B1 In2 N1 P2 in Cm; MACE-MPA-0 (machine-learned potential); volume per atom: 17.3 Å³ per atom
tetragonal SrC2 in I4/mmm, -2.4% biaxial strain in the (110) plane; DFT (PBEsol); volume per atom: 17.7 Å³ per atom; vs experimental value: unstrained SrC2 (I4/mmm): volume = 19.09 Å³/atom (diffraction)